Simulation summary

SnCu7 (space group Fm-3m)
functional: DFT-LDA
near-Fermi-level density of states (DOS, window half-width ≈ 0.2 eV): 0.300 states/eV per atom

Nb6HfC2N5 (space group Imm2), at 8 GPa
functional: HSE
theoretical energy band gap: 0.00 eV

SrZrO3 (space group R-3)
functional: rigid-ion Morse (force field)
V/N: 15.4 A^3/atom
experiment: SrZrO3 (Pnma): volume = 13.79 Å³/atom (diffraction)

Co3Au3Sn2 (space group Pm)
functional: HSE
remark: doubtful: it includes the strain energy of another functional's geometry
ΔEf: 0.04 eV atom⁻¹